[G₀W₀@PBE] monoclinic Li2In2SiSe6 [Cc, monoclinic], on the r2SCAN+rVV10 structure: calculated least direct gap = 2.76 eV [lab value: optical gap 2.54 eV (at an unstated temperature)]
[LC-ωPBE] InPS4 [I-4], on the r2SCAN structure: calculated least direct gap = 8.77 eV [lab value: band gap 3.44 eV]
[LAK] BaMn2P2 [I4/mmm]: lattice constant a = 4.102 Å, lattice constant c = 13.360 Å [lab value: a = 4.037, c = 13.061 Å]
[PBEsol] BaHo2ZnO5 [Pnma] (remark: of the electrons alone, at long wavelengths): refractive index = 2.15, birefringence = 0.0240